## L12 FePt3 (Pm-3m)
DFT (PBEsol) results
remark: not the ground state
magnetic moment: 1.07 μ_B/atom
experiment: Fe0.25Pt0.75 (alloy, Fm-3m): saturation moment per atom 0.94 μB (4.2 K, magnetization)

## USbBi (P4/nmm), +3.6% biaxial strain in the (001) plane, other dimensions held
HSE06 hybrid DFT results
magnetic moment: 0.00 μ_B/atom

## Ag₂MnWO₆ (R3, no. 146)
LDA+U results
magnetic moment: 0.30 μ_B/atom

## Fe5CoNi2 (I4/mmm), +2% biaxial strain in the (001) plane, other dimensions held
r2SCAN meta-GGA results
magnetic moment: 2.13 μ_B/atom

## MnAl (P4/mmm, no. 123), moments aligned ↑↑↓
HSEsol results
magnetic moment: 0.42 μ_B/atom

## CrCo4Ga3 (P4/mmm), at 8 GPa
DFT-LDA results
magnetic moment: 0.40 μ_B/atom
experiment: CoCr0.25Ga0.75 (alloy) at ambient pressure: saturation moment per atom 0.35 μB (0 K, quenched, bulk magnetic measurements)

## MnS (P63/mmc)
DFT-LDA results
magnetic moment: 0.00 μ_B/atom

## Co2V2O7 (C2/c)
HSE06 hybrid DFT results
magnetic moment: 0.55 μ_B/atom

## Fe₂AgIn₃ (P4/mmm, no. 123)
PBEsol+SOC results
magnetic moment: 0.68 μ_B/atom

## HfCrNi₆ (Pmm2, no. 25), with the lattice vectors of TaCrNi₆
r2SCAN meta-GGA results
magnetic moment: 0.00 μ_B/atom

## Fe₂NiSn₃ (Cmmm, no. 65)
DFT-LDA results
magnetic moment: 0.35 μ_B/atom

## Mn₂Co₄AlGe (P4/mmm, no. 123), +3% axial strain in the [001] direction
WC results
magnetic moment: 1.13 μ_B/atom

## BaNiTe₂O₈ (R3̄, no. 148)
PBEsol+SOC results
magnetic moment: 0.17 μ_B/atom

## calcite-type FeBO3 (R-3c)
DFT-LDA results
magnetic moment: 0.00 μ_B/atom

## LaMn7O12 (Im-3), at 4 GPa
HSE06 hybrid DFT results
magnetic moment: 1.40 μ_B/atom
experiment: LaMn7O12 (C2/m): net moment 0.2 μB/atom (a remanent moment, at a low temperature, by magnetisation measurements, on a polycrystal)

## MnCdS₂ (P4̄m2, no. 115)
r2SCAN meta-GGA results
remark: not the ground state
magnetic moment: 1.25 μ_B/atom

## MnFeAu₄Ga₂ (P4/mmm, no. 123)
HSE06 hybrid DFT results
magnetic moment: 0.96 μ_B/atom

## WCrSi4C6 (P3m1), +1.6% biaxial strain in the (0001) plane
MS0 results
magnetic moment: 0.17 μ_B/atom

## FeAl (Pm-3m), -1% uniaxial strain along [110]
DFT-LDA results
magnetic moment: 0.32 μ_B/atom

## CrNi₃ (Pmmm, no. 47), under biaxial strain of +1.5% in the (001) plane
optB86b-vdW results
magnetic moment: 0.00 μ_B/atom

## WTi₃O₈ (Immm, no. 71)
OFR2 results
magnetic moment: 0.15 μ_B/atom

## MnAs (P63/mmc)
rSCAN results
magnetic moment: 1.55 μ_B/atom
experiment: saturation moment per atom 1.7 μB (hexagonal NiAs-type, single crystal, 0 K, magnetization)

## SrAcFeO₄ (I4mm, no. 107), moments aligned ↑↑↓
N12 results
magnetic moment: 0.21 μ_B/atom

## CoPt₂Cu₂ (P3̄m1, no. 164), +2.4% axial strain in the [0001] direction
r2SCAN meta-GGA results
magnetic moment: 0.47 μ_B/atom

## BaOsF₆ (R3̄m, no. 166)
SCAN+rVV10 results
magnetic moment: 0.25 μ_B/atom

## Nb₂Co (P3̄m1, no. 164)
LDA (VWN) results
magnetic moment: 0.32 μ_B/atom

## ZrRuCoGe (F4̄3m, no. 216)
HSE06 hybrid DFT results
magnetic moment: 0.25 μ_B/atom

## CoAg3 (Pm-3m)
optB88-vdW results
remark: doubtful
magnetic moment: 0.37 μ_B/atom

## V₄CoSe₈ (C2/m, no. 12)
HISS results
magnetic moment: 0.54 μ_B/atom

## TiCo (Pm3̄m, no. 221), under biaxial strain of -1% in the (110) plane
rev-vdW-DF2 results
magnetic moment: 0.31 μ_B/atom

## Mn₂AlGaGe₂ (Imma, no. 74), FM state
HSE06 hybrid DFT results
magnetic moment: 1.01 μ_B/atom

## Sr₂Cr₃O₃S₂ (Pbam, no. 55)
DFT (PBEsol) results
magnetic moment: 1.19 μ_B/atom